Computed values

| Crystal | Symmetry | System | Functional | Remark | Result | experimental value |
|---|---|---|---|---|---|---|
| TiSi | Cmmm | (100) surface, 16.2 Å film | DFT (r2SCAN) | doubtful | density of states within about 0.2 eV of the Fermi level 0.549 states/eV per atom | - |
| V2MoSe6 | P-1 | W substituting for Mo, 1 in 4 | HSE06+D3(BJ) | - | density of states within about 0.4 eV of the Fermi level 0.211 states/eV per atom | - |
| Nb5Te4 | I4/m | B substituting for Te, 1 in 12 | OFR2 | - | density of states within about 0.4 eV of the Fermi level 0.581 states/eV per atom | - |
| (10-10) Sr6PtBi2 surface | P-62m, hexagonal | d_slab = 15.2 Å | optPBE-vdW | - | work function 2.68 eV | - |
| MoAlN2 | P3m1 | C substituting for N (next to 3 Al and 1 Mo), 12.5% C | DFT (r2SCAN) | - | lattice constant a 3.059 Å; lattice constant c 5.621 Å; mean distance from the doped site to its 4 nearest neighbours 1.938 Å; change in volume per atom 2.396 % | - |
| Mg2LaAu4Zn | R-3m | (10-10) surface, 5.2 Å film | PET-MAD-S 1.6 (machine-learned potential) | - | surface energy 1.01 J/m2 | - |
| CrCoP | Pnma | (010) surface, 3.5 Å film | PET-OMat-S (machine-learned potential) | - | surface energy 2.39 J/m2 | - |
| Ti3Ge | Cmcm | (010) surface, 9.1 Å film | HSE12s | - | computed band gap 0.00 eV | - |
| Cd3SnPb2As3Sb3 | Cm, monoclinic | - | DFT (r2SCAN) | - | density 6.210 g/cm³; mean distance to the nearest neighbour 2.692 Å; lattice constant a 7.811 Å; lattice constant b 13.55 Å; lattice constant c 7.829 Å; β of the conventional cell 109.6 ° | - |
| Pd12Zn3Bi | P4/mmm | Al substituting for Zn (site 2 of 2), 1 in 6 | r²SCAN+SOC | doubtful: it includes the strain energy of another functional's geometry | substitution energy -1.16 eV | - |
| (110) γ-copper iodide surface | - | d_slab = 8.4 Å | hybrid DFT (HSE06) | - | computed band gap 3.05 eV | bulk CuI (F-43m): band gap = 3.0 eV |
| (100) LaNi4In6 surface | I-42m, tetragonal | d_slab = 10.0 Å | DFT (r2SCAN) | - | work function 4.21 eV | - |
| CaPtGa2 | Cmcm | (010) surface, 15.1 Å film | DFT (r2SCAN) | - | mean distance to the nearest neighbour 2.679 Å; distance between the film's outermost nuclei 13.75 Å; shortest distance between two atoms 2.577 Å | - |
| Zr3MoRh2 | P-3m1, trigonal | Pd incorporated on the Rh sublattice (Pd_Rh) (site 1 of 3), 1/12 substitution | r²SCAN+SOC | - | density of states within about 0.4 eV of the Fermi level 0.553 states/eV per atom | - |
| Au12AgIn3 | Amm2 | neutral In vacancy (site 2 of 2), 32-atom cell | r²SCAN-L | - | density of states within about 0.4 eV of the Fermi level 0.312 states/eV per atom | - |
| LaYAuZn | P4mm | - | r²SCAN+SOC | - | volume 24.5 Å³/atom | - |
| silver vanadium oxide (Ag2V4O11) | P-1, triclinic | Zr incorporated on the vanadium sublattice (Zr_V) (site 2 of 2), 1/8 substitution | DFT (r2SCAN) | doubtful | computed widest gap near the Fermi level 0.594 eV | Ag2V4O11 (C2/m): band gap = 2.0 eV (nanostructure, diffuse reflectance) |
| ZrNbSb | Pnma, orthorhombic | neutral Nb vacancy (V_Nb), supercell size: 24 atoms, reference: pure elements | SOGGA11 | doubtful: it includes the strain energy of another functional's geometry | defect formation energy 0.98 eV | - |
| V2WMoTe8 | P3m1, trigonal | Nb incorporated on the Mo sublattice (Nb_Mo), 1/4 substitution | r²SCAN+rVV10 | doubtful: the moment doesn't fit the electron count, so bands are partly filled on this k-mesh | net spin moment of the cell 7.667 μB; largest spin moment on one atom 1.254 μB | - |
| RbZnP | P-6m2, hexagonal | Se incorporated on the P sublattice (Se_P), 1/12 substitution | DFT-PBEsol | - | computed widest gap near the Fermi level 0.713 eV; computed gap between filled and empty levels 0.000 eV | - |
| PbSe2 | I4/mcm | - | hybrid DFT (HSE06) | doubtful: it includes the strain energy of another functional's geometry | energy of formation -0.36 eV/atom | - |
| (100) CaCu2Al2 surface | P4/nmm, tetragonal | d_slab = 8.3 Å | r²SCAN+rVV10 | - | work function 3.98 eV | - |
| vanadium disilicide (VSi2) | P3_212, trigonal | Pb incorporated on the vanadium sublattice (Pb_V), 1/9 substitution | MS-PBEl | - | density of states within about 0.4 eV of the Fermi level 0.423 states/eV per atom | - |
| CsLiHgSe2 | I-4m2 | - | DFT (r2SCAN) | - | volume 29.0 Å³/atom | - |
| (010) BaTeI surface | Immm, orthorhombic | d_slab = 13.0 Å | DFT-PBEsol | - | electron affinity 3.55 eV | - |
| Ti7Rh | Immm, orthorhombic | - | DFT-PBEsol | - | density of states within about 0.2 eV of the Fermi level 1.400 states/eV per atom | - |
| Sc6ZnSb2 | P-62m | - | DFT (r2SCAN) | - | density of states within about 0.4 eV of the Fermi level 1.139 states/eV per atom | - |
| Ti2RhS4 | C2/m, monoclinic | - | DFT (r2SCAN) | - | density of states within about 0.2 eV of the Fermi level 0.516 states/eV per atom | - |
| Nb2Co3Cu | Ama2 | (010) surface, 12.3 Å film | DFT (r2SCAN) | - | net moment 0.94 μB/atom | - |
| Ba3SrTa2O9 | P-3m1 | Ge substituting for Ta, 1 in 4 | DFT (r2SCAN) | - | lattice constant a 5.915 Å; lattice constant c 7.528 Å; mean distance from the doped site to its 6 nearest neighbours 1.932 Å; change in volume per atom -2.123 % | - |
| BaCuNiF6 | C2 | - | DFT-PBEsol | - | onset of strong absorption (10 per μm) 4.861 eV; reflectance at 589 nm 5.294 %; refractive index at 589 nm 1.597; extinction coefficient at 589 nm 0.015; refractive index at 193 nm 1.671; extinction coefficient at 193 nm 0.209 | - |
| (11-20) YScCu2Ga2 surface | P-3m1, trigonal | d_slab = 6.4 Å | hybrid DFT (HSE06) | - | work function 4.15 eV | - |